Simulation summary

GGA-PBEsol run on TaTi2N3 in P63mc finished: volume per atom = 12 A^3/atom
r²SCAN run on In6WO12 in R-3, -1.2% uniaxial strain along [0001] finished: volume per atom = 12 A^3/atom [experiment: unstrained In6WO12 (R-3): volume = 12.19 Å³/atom (diffraction)]